## silicon ditelluride (SiTe2), 2D form
HSE12 results
theoretical widest band gap in the vicinity of the Fermi level: 2.589 eV
theoretical energy separation between the highest filled and lowest empty states: 2.589 eV

## tetragonal SrHfO3 (I4/mcm), Ta substituting for Hf, 12.5% Ta
r²SCAN results
remark: doubtful: the moment doesn't fit the electron count, so bands are partly filled on this k-mesh
theoretical widest band gap in the vicinity of the Fermi level: 4.308 eV
theoretical energy separation between the highest filled and lowest empty states: 0.000 eV
experiment: undoped SrHfO3 (cubic perovskite, Pm-3m): band gap 6.1 eV

## In2GaP2As (Cm, no. 8), neutral antisite P on the As sublattice (P_As), 36-atom cell
RS-DDH results
theoretical widest band gap in the vicinity of the Fermi level: 1.102 eV
theoretical energy separation between the highest filled and lowest empty states: 1.102 eV

## Pb6Sn2Se7Te (Pm, no. 6)
HSE results
theoretical widest band gap in the vicinity of the Fermi level: 0.655 eV
theoretical energy separation between the highest filled and lowest empty states: 0.655 eV

## hexagonal elpasolite Cs2NaGaF6, Hg substitutional on Na (Hg_Na), 1 in 4
r2SCAN+D4 results
theoretical widest band gap in the vicinity of the Fermi level: 3.355 eV
theoretical energy separation between the highest filled and lowest empty states: 0.284 eV

## Lu4Zr3O12 (P-1, no. 2), neutral antisite Zr on the Lu sublattice (Zr_Lu) (site 1 of 2), 38-atom cell
GGA-PBEsol results
theoretical widest band gap in the vicinity of the Fermi level: 3.745 eV
theoretical energy separation between the highest filled and lowest empty states: 0.162 eV

## fergusonite yttrium orthoniobate, Ag substitutional on Nb (Ag_Nb), 1 in 4
mBEEF results
theoretical widest band gap in the vicinity of the Fermi level: 2.368 eV
theoretical energy separation between the highest filled and lowest empty states: 1.208 eV
experiment: YNbO4 (C2/c): optical gap 4.4 eV (at an unstated temperature, from Tauc plots of transmittance, on a single crystal)

## Rb2CaZnF6 (Fm-3m)
r2SCAN+D3(BJ) results
theoretical widest band gap in the vicinity of the Fermi level: 6.399 eV
theoretical energy separation between the highest filled and lowest empty states: 6.399 eV